Computed values

Within HISS, TaVN2 in P31m (on the lattice of TaNbN2) (remark: doubtful) is found to have a computed energy gap of 0.31 eV.

BaTiTa₂O₈ in C2/m was studied in r²SCAN, where its computed energy gap equals 3.51 eV.

Within HSE06, Lu₂AgP₂O in C2/m is found to have a computed energy gap of 0.34 eV.

4H-SnS₂ ([0001], [11̄00] shear strain component = +1.8%) was studied in B3LYP, where its computed energy gap equals 2.68 eV. When unstrained SnS2 (4-layer polytype, P63mc) is measured, the band gap is 2.22 eV (optical absorption).

Within HSE06, K₂H₂Se in C2/c is found to have a computed energy gap of 4.40 eV.

Within r2SCAN+D4+SOC, Ba₄BiTe₂Br in I4/mmm is found to have a computed energy gap of 0.39 eV.

Within rev-vdW-DF2, K₆Hg₃O in C2/m is found to have a computed energy gap of 0.00 eV.

Within HISS, chalcopyrite ZnSiN₂ (pressure: 15 GPa) is found to have a computed energy gap of 5.34 eV.

Within mBEEF, Ti₃C₂N in P3̄m1 is found to have a computed energy gap of 0.00 eV.

Within PBEsol, ordered Cd₀.₅Zn₀.₅S in I4̄2d is found to have a computed energy gap of 1.43 eV.

Within r2SCAN+D4, ordered MgIn₁.₅Ga₀.₅O₄ in R3̄m (biaxial ε∥ = -3.6%, (112̄0) plane) is found to have a computed energy gap of 2.87 eV.

Na4AuI2Cl in P2/m was studied in HSE06, where its computed energy gap equals 2.96 eV.